Simulation summary

1. chalcopyrite AlAgSe2: HSE theoretical smallest valence-to-conduction band separation at the same k-point 2.31 eV, theoretical E_gap with SO coupling 2.26 eV; vs experiment: band gap = 2.55 eV
2. Ir5Tb2P2 (P4/mmm, no. 123): r²SCAN bulk elastic modulus 203 GPa
3. Al8As7N (F-43m): r2SCANh formation energy from the elements -0.61 eV atom⁻¹
4. Na2MnS2O8 (C2/c, no. 15): r2SCAN+U+rVV10 density 3.15 g/cm^3, formation energy with respect to competing phases -1 meV atom⁻¹